First-principles data

formula, symmetry, system, theory, remark, result, expt.
BeP₄Si₂Zn, I4̄, -, DFT (r2SCAN), -, hole effective mass (harmonic mean over directions) 0.318 mₑ; polycrystalline shear modulus in the Voigt-Reuss-Hill approximation 67.37 GPa; Young's modulus (Voigt–Reuss–Hill average) 164.0 GPa; elastic stiffness constant C11 160.5 GPa; elastic stiffness constant C12 61.44 GPa; elastic stiffness constant C13 65.39 GPa, -
Mg₃Nb₂O₈, C2/m, -, HISS, -, minimum optical phonon frequency ω_min at the Γ point (imaginary modes negative) 128.1 cm⁻¹, -
MoN₃TiZr, P312, -, hybrid DFT (HSE06), -, V/N 10.5 Å³/atom, -
Ba₄SSe₃, Pmmm, -, DFT (LDA), -, calculated direct band gap 1.859 eV, -
zinc gallium selenide, P4̄2m, -, DFT (LDA), doubtful: it includes the strain energy of another functional's geometry, formation energy per atom -0.60 eV atom⁻¹, -
MoRuW, P4/nmm, -, HSE12s, -, electronic DOS in a window of about ±0.2 eV centered on the Fermi energy 0.454 states/eV per atom, -
CuNa₂NbS₄, I4̄2m, -, DFT-PBEsol, -, elastic stiffness constant C11 49.74 GPa; elastic stiffness constant C12 34.79 GPa; elastic stiffness constant C13 33.17 GPa; elastic stiffness constant C33 63.90 GPa; elastic stiffness constant C44 -4.27 GPa, -
NiPd5, P-62m, -, EAM (force field), -, V/N 14.3 Å³/atom, -
Sr4Ti3O10, I4/mmm, -0.8% biaxial strain in the (110) plane, DFT (r2SCAN), -, minimum optical phonon frequency ω_min at the Γ point (imaginary modes negative) 45.54 cm⁻¹; mean electronic dielectric constant ε∞ 5.092; static refractive index n(0) averaged over directions 2.256, "unstrained Sr4Ti3O10 (I4/mmm): electronic permittivity 4.7 (powder, infrared reflectivity fit)"
seleninyl fluoride, P2₁/m, -, PBEsol+D3, doubtful: it relaxed to a cell whose proportions differ from the given one's by over 8%, V/N 14.4 Å³/atom, SeOF2 (Pca21): volume 16.44 Å³/atom (diffraction)
germanium monoxide, Imm2, at 1 GPa, hybrid DFT (HSE06), -, calculated band gap 2.97 eV, -
CN₂V₃, Amm2, on the lattice of Ta3CN2, DFT (r2SCAN), -, mean nearest-neighbor separation 2.029 Å; average V-site bond length (first coordination sphere) 2.158 Å, -
Cd3GeN, Pm-3m, on the lattice of Mg3GeN, N12, -, electronic DOS in a window of about ±0.2 eV centered on the Fermi energy 0.386 states/eV per atom, -
Cu₃W₂Zn, P4/mmm, -, PET-OMat-S (machine-learned potential), -, K0 175 GPa, -
FeLaO₆Sr₂, Fm3̄m, on the lattice of Ba2LaFeO6, r2SCANh, -, maximum local spin moment 2.882 μ_B, -
GeS₄Sb₂, R3̄m, -2% biaxial strain in the (0001) plane, hybrid DFT (HSE06), -, calculated band gap 0.76 eV, -
fluorite-type SrCl2, Fm-3m, -, DFT (LDA), doubtful: it includes the strain energy of another functional's geometry, formation energy per atom -2.73 eV atom⁻¹, formation enthalpy -829 kJ/mol (298 K)
Mo6IrPt, Pm-3, -, r2SCAN+rVV10, doubtful: it includes the strain energy of another functional's geometry, formation energy per atom -0.09 eV atom⁻¹, -
ceria (CeO2), Fm-3m, +1.6% uniaxial strain along [110], DFT-PBEsol, -, minimum optical phonon frequency ω_min at the Γ point (imaginary modes negative) 268.9 cm⁻¹, -
N₂OZr₂, I4/mmm, -, DFT (r2SCAN), -, K0 157 GPa, -
AsNiTi, P6₃/mmc, -, PET-OMat-S (machine-learned potential), without LO-TO splitting, highest optical phonon frequency at Γ 274 cm⁻¹, -
HfScZn2, Fm-3m, -, WC, without LO-TO splitting, highest optical phonon frequency at Γ 245 cm⁻¹, -
CN₂Nb₃Ti, Immm, -, DFT (r2SCAN), -, electrical resistivity at 300 K 50.2 μΩ-cm, -
SnHg2ZnTe4, P3m1, -, v2-sregTM, doubtful: the gap is so narrow that the bands may be inverted, hole effective mass (harmonic mean over directions) 0.220 mₑ, -
Pb₂SSeSn₂Te₂, P2/m, -, DFT-PBEsol, -, Debye temperature from elastic constants 215.1 K, -
Cu2InSnSb2, R3m, -, DFT-PBEsol, -, K0 74 GPa, -
NbMoN, P31m, -, DFT (r2SCAN), -, V/N 12.8 Å³/atom, -
cadmium diarsenide, I4₁22, -, PET-OMat-S (machine-learned potential), -, "lattice thermal conductivity at 300 K, averaged over x, y and z 1.921 W/(m·K); lattice thermal conductivity perpendicular to the c axis at 300 K 1.423 W/(m·K); c-axis lattice thermal conductivity at 300 K 2.917 W/(m·K); lattice thermal conductivity (κxx + κyy + κzz)/3 at 300 K with one isotope per element 1.930 W/(m·K)", -
CoMoNb₂, P4/mmm, +2.4% uniaxial strain along [001], SevenNet-l3i5 (machine-learned potential), without LO-TO splitting, highest optical phonon frequency at Γ 212 cm⁻¹, -
Cd3Zn2Sn, P4/mmm, -, DFT-PBEsol, -, V/N 19.8 Å³/atom, -
Cd₂Hg₂Se₅Zn, Imm2, -, Stillinger-Weber (force field), -, polycrystalline shear modulus in the Voigt-Reuss-Hill approximation 24.72 GPa; Young's modulus (Voigt–Reuss–Hill average) 64.50 GPa; Poisson's ratio (Voigt–Reuss–Hill average) 0.304; longitudinal sound velocity vl (polycrystalline) 3.614 km s⁻¹; isotropic aggregate VS 1.917 km s⁻¹; Debye temperature from elastic constants 213.1 K, -
BaRhSi₂, R3̄m, -, DFT (r2SCAN), -, V/N 21.8 Å³/atom, -